First-principles data

Task: estimate the PET-OMat-S (machine-learned potential) result for rh-indium(III) oxide (+2.25% uniaxial strain along [11-20], other dimensions held).
Answer: strain energy per atom 5.248 meV/atom and stress along the uniaxial loading direction (positive for tension) 5.524 GPa

Q: What does PBEsol give for tetra-auricupride (CuAu) (-1% biaxial strain in the (001) plane) (remark: without LO-TO splitting)?
A: The maximum zone-center phonon frequency (no LO-TO splitting) is 204 cm-1.

Task: estimate the r2SCAN result for cubic niobium nitride.
Answer: average volume per atom 10.7 Å³ per atom
When it is measured, the volume is 10.57 Å³/atom (diffraction).

Q: What does r2SCAN give for beta-silicon nitride (at 3 GPa)?
A: The calculated minimum direct energy gap is 5.251 eV.
In experiments on Si3N4 (cubic spinel, Fd-3m) at ambient pressure, the band gap is 4.8 eV (powder, soft X-ray absorption and emission spectroscopy).

Q: What does B3LYP give for matlockite-type SrFCl (P4/nmm)?
A: The calculated minimum direct energy gap is 7.708 eV.

Task: estimate the MS2 result for CuAu-ordered AlGaAs2.
Answer: average volume per atom 22.7 Å³ per atom

Task: estimate the r2SCAN result for AlNi2VO6 (R3).
Answer: magnetization M 0.40 Bohr magnetons per atom

Task: estimate the PBE+D3 result for 10H-ZnS (P63mc) (+1% biaxial strain in the (10-10) plane).
Answer: calculated energy band gap 1.88 eV
Measurements on unstrained ZnS (phase not stated) find a band gap of 3.54 eV (bulk).

Task: estimate the PBE+D3(BJ) result for In2SbI (P63mc) (+1% biaxial strain in the (0001) plane) (remark: doubtful).
Answer: mean electronic dielectric constant ε∞ 11.89 and polarization-averaged long-wavelength refractive index 3.449

Q: What does PBE+D3(BJ) give for MoW3S4Se4 (Pm) (+1.5% uniaxial strain along [010], other dimensions held)?
A: The mean nearest-neighbour (NN) spacing is 2.447 angstrom, the min. Se–1NN distance is 2.522 angstrom and the longest center-to-vertex distance in the Se coordination polyhedron is 2.545 angstrom.

Q: What does PET-OMAD-S (machine-learned potential) give for Zn2HgCdTe4 (R3m)?
A: The Hill-averaged shear modulus GH is 16.45 GPa, the aggregate Young's modulus Y (VRH) is 43.86 GPa, the C11 is 67.67 GPa, the C12 is 31.02 GPa, the C13 is 29.96 GPa and the C33 is 78.13 GPa.

Task: estimate the PET-OMat-S (machine-learned potential) result for RuCoNi2Si8 (P2/m) (-1.2% biaxial strain in the (001) plane).
Answer: strain energy per atom 1.881 meV/atom and average in-plane normal stress (+ tensile, − compressive) -1.779 GPa

Q: What does PET-OMat-S (machine-learned potential) give for Al10TiW (P312)?
A: The C44 is 92.37 GPa.

Q: What does r2SCAN give for Ti3MnO4F6 (Fm-3m)?
A: The magnetization M is 0.00 Bohr magnetons per atom.

Task: estimate the SevenNet-l3i5 (machine-learned potential) result for Sn2Mn3Ti3 (P-6m2) (+1% uniaxial strain along [0001]).
Answer: average volume per atom 16.1 Å³ per atom

Task: estimate the PBEsol result for Sn2Pd3Ni3 (Pmm2).
Answer: density ρ 10.71 g/cm3, mean nearest-neighbour (NN) spacing 2.626 angstrom, lattice parameter along the a axis 4.414 angstrom, b-axis lattice constant 5.560 angstrom, c 4.628 angstrom and mean distance between the palladium site and the 12 closest atoms 2.730 angstrom

Task: estimate the PBE result for Cr2TaTiC2 (P4mm).
Answer: electronic density of states near the Fermi level (within about 0.2 eV) 0.413 states/eV per atom

Q: What does SevenNet-0 (machine-learned potential) give for Zn5CaO6 (R3) (remark: without LO-TO splitting)?
A: The maximum zone-center phonon frequency (no LO-TO splitting) is 546 cm-1.

Q: What does PBE give for Hf2CaBaO6 (P4/mmm)?
A: The average volume per atom is 14.3 Å³ per atom.

Q: What does PBE+D3 give for Hg4ZnS5 (R3m) (-1.6% biaxial strain in the (10-10) plane)?
A: The average volume per atom is 24.5 Å³ per atom.

Task: estimate the revTPSS result for AlPbZn (P4mm) (remark: doubtful).
Answer: electronic density of states near the Fermi level (within about 0.2 eV) 0.442 states/eV per atom and average vF 10.01 10⁵ m/s

Q: What does PBEsol give for Na2K3Cl5 (Immm)?
A: The average volume per atom is 26.8 Å³ per atom.

Q: What does AM05 give for Ta3VC2 (P63/mmc) (remark: doubtful)?
A: The formation energy from the elements is -0.37 eV/atom.

Q: What does RPBE give for NiCdAg3Se4 (P-43m) (spins alternating (111) planes)?
A: The average volume per atom is 26.4 Å³ per atom.

Task: estimate the EAM (force field) result for Al5Ni2 (R-3m) (+1.6% biaxial strain in the (0001) plane).
Answer: average volume per atom 14.1 Å³ per atom

Task: estimate the rigid-ion Morse (force field) result for LiNbO3-type manganese metastannate (remark: without LO-TO splitting).
Answer: maximum zone-center phonon frequency (no LO-TO splitting) 799 cm-1

Task: estimate the RPBE result for Li (Im-3m).
Answer: B0 13 GPa
Measurements on Li (Im-3m) find a bulk modulus of 11.5 GPa (compressibility).

Q: What does LDA give for AgAlGe (F-43m)?
A: The electronic density of states near the Fermi level (within about 0.2 eV) is 0.233 states/eV per atom, the average vF is 8.469 10⁵ m/s, the C11 is 86.93 GPa, the C12 is 82.60 GPa and the C44 is -3.91 GPa.

Task: estimate the r2SCAN result for Ir3Co7 (P3m1).
Answer: calculated energy band gap 0.00 eV

Task: estimate the SevenNet-l3i5 (machine-learned potential) result for InGa3O6 (R3).
Answer: formation energy from the elements -1.73 eV/atom

Q: What does PBEsol give for AlGa2ScO6 (Cm)?
A: The formation energy from the elements is -2.62 eV/atom.

Q: What does HSE06@PBE give for a sheet of SnMgO2 (-1% biaxial strain in its plane)?
A: The calculated energy band gap is 2.96 eV.